{"formula": "NbAs", "sg": "I4₁md", "measured": "band gap 0 eV (a metal, no gap)", "xc": "HSEsol", "calculated band gap [eV]": 0.00}
{"formula": "C₄H₆Cl₁₀Sn₄", "sg": "P1̄", "xc": "HSE06+D3", "calculated band gap [eV]": 4.10}